{"compound": "Sc2SiGeSe6", "space_group": "R3", "method": "r2SCAN+D3(BJ)", "volume [Å³ per atom]": 24}
{"compound": "monoclinic Cu2CdGeSeTe3", "space_group": "Cm, monoclinic", "system": "(001) plane strained biaxially by -1.5%", "method": "optB86b-vdW", "density of states within about 0.2 eV of the Fermi level [states/eV per atom]": 0.054}
{"compound": "Cu3In", "space_group": "I4/mmm", "method": "HSE", "energy of formation [eV per atom]": 0.0}
{"compound": "tetragonal CaTiNbIr2", "space_group": "I-4m2, tetragonal", "method": "PET-OMat-S (machine-learned potential)", "energy of formation [eV per atom]": -0.6}
{"compound": "ZrRu2Ge", "space_group": "P4/mmm", "method": "GAM", "remark": "without LO-TO splitting", "top optical phonon [cm⁻¹]": 264}
{"compound": "Ta2MnRu", "space_group": "Fm-3m", "method": "GGA-PBEsol", "lowest optical phonon at the zone centre (negative if imaginary) [cm⁻¹]": 149.3}
{"compound": "rhombohedral Zr3TaC2N2", "space_group": "R-3m, rhombohedral", "method": "PET-OMat-S (machine-learned potential)", "lowest optical phonon at the zone centre (negative if imaginary) [cm⁻¹]": 105.9}
{"compound": "cubic MgYPdGa", "space_group": "F-43m, cubic", "method": "GGA-PBEsol", "remark": "without LO-TO splitting", "top optical phonon [cm⁻¹]": 228}
{"compound": "monoclinic Cs2Al2As2S", "space_group": "C2/m, monoclinic", "system": "pressurized to 8 GPa", "method": "B3LYP", "calculated band gap [eV]": 2.8}
{"compound": "SrCa2Ga", "space_group": "P4mm", "method": "r²SCAN", "energy of formation [eV per atom]": -0.2}
{"compound": "MgCd2BeSSe3", "space_group": "Pm", "method": "HSE", "energy of formation [eV per atom]": -0.9}
{"compound": "2H β-GaSe", "system": "uniaxially strained by -0.75% along [1-100]", "experiment": "unstrained GaSe (P63/mmc): volume 24.24 Å³/atom (diffraction)", "method": "PET-OMat-S+D3(BJ) (machine-learned potential)", "volume [Å³ per atom]": 24}
{"compound": "trigonal ZnCd5Se2Te4", "space_group": "P3m1, trigonal", "method": "r2SCAN+D4", "calculated smallest direct gap [eV]": 0.775}
{"compound": "tetragonal Ca3BeN2O", "space_group": "P4/mmm, tetragonal", "method": "GGA-PBEsol", "energy of formation [eV per atom]": -1.6}
{"compound": "orthorhombic Ag2NaLiZn2Se4", "space_group": "C222, orthorhombic", "method": "PET-OMat-S (machine-learned potential)", "volume [Å³ per atom]": 31}
{"compound": "cubic BP", "system": "shear strain of +4.5% between the [001] and [110] directions", "method": "r²SCAN", "mean distance to the nearest neighbour [Å]": 1.935, "shortest distance from P to its first shell of neighbours [Å]": 1.935, "longest distance from P to its first shell of neighbours [Å]": 1.992}
{"compound": "La2BiO2", "space_group": "I4/mmm", "system": "+1.6% biaxial strain in the (001) plane", "method": "r²SCAN", "remark": "without LO-TO splitting", "top optical phonon [cm⁻¹]": 412}
{"compound": "Ir4SeS3F4", "space_group": "R3m", "method": "rVV10", "hole mass (harmonic mean over directions) [m_e]": 0.955, "shear modulus (Hill average) [GPa]": 24.72, "Young's modulus (Hill average) [GPa]": 64.83, "elastic constant C11 [GPa]": 168.6, "elastic constant C12 [GPa]": 59.69, "elastic constant C13 [GPa]": 27.46}
{"compound": "tetragonal HfNi6Al", "space_group": "P4/mmm, tetragonal", "method": "GGA-PBEsol", "energy of formation [eV per atom]": -0.5}
{"compound": "HfZrO4", "space_group": "I-4m2", "method": "DD-PBE0", "calculated smallest direct gap [eV]": 6.702}
{"compound": "Au3VTe4", "space_group": "P-43m", "method": "GGA-PBEsol", "remark": "doubtful", "static permittivity": 16}
{"compound": "cubic RuPt3", "space_group": "Pm-3m, cubic", "method": "HSE", "lowest optical phonon at the zone centre (negative if imaginary) [cm⁻¹]": 128.4}
{"compound": "monoclinic Na2LaScSeS3", "space_group": "Pm, monoclinic", "system": "(010) plane strained biaxially by +2%", "method": "WC", "calculated band gap [eV]": 1.8}
{"compound": "rhombohedral Pb5Se4Te", "space_group": "R3m, rhombohedral", "method": "r2SCAN+rVV10", "hole mass (harmonic mean over directions) [m_e]": 0.536}
{"compound": "LiYRhP", "space_group": "F-43m", "method": "PET-MAD-S 1.6 (machine-learned potential)", "longitudinal speed of sound in a polycrystal [km/s]": 4.757, "transverse speed of sound in a polycrystal [km/s]": 1.249, "elastic Debye temperature [K]": 168.7}
{"compound": "CsLiCdSe2", "space_group": "I-4m2", "method": "GGA-PBEsol", "calculated band gap [eV]": 1.7}
{"compound": "hexagonal TaN", "space_group": "P-62m, hexagonal", "system": "(0001) biaxial strain, ε∥ = +1.6%, ε⊥ = 0", "experiment": "unstrained TaN (ε, hexagonal, P-62m): band gap 0 eV (a metal, no gap)", "method": "TM", "calculated band gap [eV]": 0.0}
{"compound": "Ta3Rh", "space_group": "Fm-3m", "method": "vdW-DF-cx", "lowest optical phonon at the zone centre (negative if imaginary) [cm⁻¹]": 153.2}
{"compound": "tetragonal MgZn2Se3", "space_group": "I-4m2, tetragonal", "method": "optPBE-vdW", "remark": "without LO-TO splitting", "top optical phonon [cm⁻¹]": 311}
{"compound": "AlIn3Te4", "space_group": "Pm-3m", "method": "LDA", "energy of formation [eV per atom]": -0.3}
{"compound": "Ru2CoAl3", "space_group": "P4/mmm", "method": "GGA-PBEsol", "volume [Å³ per atom]": 13}
{"compound": "trigonal BeCd2SSe2", "space_group": "P3m1, trigonal", "method": "mTASK", "hole mass (harmonic mean over directions) [m_e]": 0.482}